γ′-Ni3Al (Pm-3m), +2.4% biaxial strain in the (110) plane / r2SCAN+SOC / theoretical bandgap: 0.00 eV; vs measured: unstrained Ni3Al (Cu3Au type, Pm-3m): band gap 0 eV (a metal, no gap)
HgAlTeBr (P3m1) / HSE06 / theoretical bandgap: 2.92 eV
BSi<sub>2</sub>As (I-42d), -0.75% biaxial strain in the (001) plane / LDA / theoretical bandgap: 0.00 eV
TlHF<sub>2</sub> (R-3m), +0.5% uniaxial strain along [0001] / GLLB-SC / theoretical bandgap: 7.24 eV
Ga<sub>2</sub>AlLa (P-3m1) / HSE06 / theoretical bandgap: 0.00 eV
ordered NaMgAs<sub>0.5</sub>Sb<sub>0.5</sub> (P4mm) / HSE06 / theoretical bandgap: 1.37 eV
Cs<sub>2</sub>AsCl<sub>5</sub> (I4mm), on the lattice of Fr2AsCl5 / r²SCAN / theoretical bandgap: 3.52 eV
BN (P-6m2), +1.5% uniaxial strain along [0001] / DD-PBE0 / theoretical bandgap: 6.51 eV; vs measured: unstrained BN (P-6m2): optical gap 6.04 eV (deep-UV cryogenic micro-photoluminescence of the exciton)
ordered Cd<sub>0.2</sub>Hg<sub>0.4</sub>Zn<sub>0.4</sub>O (R3m) / HISS+SOC / theoretical bandgap: 1.14 eV
BeGeN<sub>2</sub> (I-42d), +1.6% biaxial strain in the (100) plane / TM / theoretical bandgap: 2.94 eV; vs measured: unstrained BeGeN2 (Pmc21): band gap 4.9 eV (powder, diffuse reflectance)
ordered YSc<sub>0.5</sub>In<sub>0.5</sub>N<sub>2</sub> (Cmmm), +2.4% biaxial strain in the (001) plane / HSE06 / theoretical bandgap: 1.75 eV
WCaO<sub>4</sub> (P2/c), +0.8% biaxial strain in the (100) plane / HSE06 / theoretical bandgap: 4.95 eV
Ga<sub>4</sub>AsN<sub>3</sub> (P-43m) / LDA / theoretical bandgap: 0.00 eV
ordered BeCd<sub>0.5</sub>Hg<sub>0.5</sub>S<sub>2</sub> (I-4) / PBEsol / theoretical bandgap: 1.86 eV
Fe<sub>2</sub>SrO<sub>6</sub> (P-31m) / HSE06 (remark: not the ground state) / theoretical bandgap: 2.31 eV
InYTe<sub>2</sub> (R-3m) / r²SCAN / theoretical bandgap: 0.21 eV
CoAg7 (Fmmm) / HSE12s / theoretical bandgap: 0.00 eV
Ni<sub>6</sub>GeSi<sub>2</sub> (P-62m) / HSE06 (remark: doubtful: it relaxed to a cell whose proportions differ from the given one's by over 8%) / theoretical bandgap: 0.00 eV
GaSc<sub>2</sub>N<sub>3</sub> (P-3m1), +1% biaxial strain in the (0001) plane, other dimensions held / LAK / theoretical bandgap: 1.41 eV
InSe (F-43m) / PBEsol+D3 / theoretical bandgap: 0.00 eV; vs measured: InSe (γ (InSe-I)): band gap 1.27 eV (298 K)
half-Heusler RhScTe, +2.25% biaxial strain in the (001) plane / PBEsol / theoretical bandgap: 0.22 eV
InPd<sub>5</sub> (P2/m) / PBEsol (remark: doubtful: it relaxed to a cell whose proportions differ from the given one's by over 8%) / theoretical bandgap: 0.00 eV
ordered In<sub>0.25</sub>Al<sub>0.75</sub>As<sub>0.25</sub>Sb<sub>0.75</sub> (R3m) / evGW@r2SCAN / theoretical bandgap: 0.69 eV
Zn<sub>5</sub>Mg (P-6m2), on the lattice of MgAl5 / HSE06 / theoretical bandgap: 0.00 eV; vs measured: unstrained Zn5Mg (phase not stated): band gap 0 eV (metallic, no gap)
GaBrCl2 (P1) / r2SCAN+D3(BJ) / theoretical bandgap: 3.50 eV
Ti<sub>2</sub>ScN<sub>3</sub> (Immm) / HSE06 / theoretical bandgap: 0.00 eV
In<sub>2</sub>AgCuSe<sub>2</sub>Te<sub>2</sub> (P1), +1.5% shear strain between [010] and [100] / r²SCAN / theoretical bandgap: 0.28 eV
Al<sub>4</sub>Pd<sub>5</sub>Zn (P4/mmm), on the lattice of MgPd5Al4 / HSE06 / theoretical bandgap: 0.00 eV
SnAg<sub>2</sub>Mg (P4/mmm) / WC / theoretical bandgap: 0.00 eV
ZnRh<sub>4</sub>La<sub>2</sub>Ge<sub>3</sub> (P-4m2) / AM05 / theoretical bandgap: 0.00 eV
MgKAsCl<sub>6</sub> (P312) / B3PW91 / theoretical bandgap: 4.91 eV
In<sub>2</sub>Se (P-3m1) / r²SCAN / theoretical bandgap: 0.00 eV